First-principles data

Pb₂GeSn in P3m1, #156, at 2 GPa | r2SCAN meta-GGA | change in volume -4.690 %
Mg₂HgSe₂S in Cmc2₁, #36 | DFT (PBEsol) | computed band gap 1.53 eV
SrGeCl₄ in P4/nmm, #129 | HSE06@PBE | computed smallest direct gap 4.220 eV
MgZn₂O₃ in C2/m, #12, C2/m atomic arrangement with 50% mixed pairs | PBE+D3(BJ) (remark: doubtful: it includes the strain energy of another functional's geometry) | formation energy -1.85 eV per atom
Ni₃AgIn₂ in I4mm, #107 | r2SCAN meta-GGA (remark: doubtful: it includes the strain energy of another functional's geometry) | formation energy 0.06 eV per atom
NbSiC₂ in P6₃mc, #186 | revPBE (remark: doubtful: it includes the strain energy of another functional's geometry) | formation energy 0.10 eV per atom
CdZnSe₂ in P4̄m2, #115 | HSE06@PBE | computed smallest direct gap 1.537 eV; vs experimental value: CdZnSe2 (alloy, F-43m): band gap = 2.1 eV (experimental value quoted from Adachi's 2009 compilation)
Sn₂Ge₅Si in I4̄2m, #121, (001) plane strained biaxially by +2% | DFT (PBEsol) | lattice constant a 5.968 Å | lattice constant c 11.58 Å | density 5.064 g/cm³ | mean distance to the nearest neighbour 2.511 Å | shortest distance from Si to its first shell of neighbours 2.461 Å | longest distance from Si to its first shell of neighbours 2.462 Å
Ga₂AsP in Cm, #8, uniaxially strained by -1% along [001] | revPBE+D3 | electron effective mass 0.16 electron masses
ZnSnO2 in P4/nmm | r2SCAN+D3(BJ) | hole mass (harmonic mean over directions) 0.604 m_e
AsSbSTe2, sheet | DFT (PBE) (remark: doubtful: the k-points may have missed a band edge, or a crossing of bands) | computed band gap 0.91 eV
C16 Zr2Ni in I4/mcm, -3% uniaxial strain along [100] | EAM (force field) | energy relative to the unstrained cell 2.248 meV/atom | uniaxial stress, positive in tension -1.448 GPa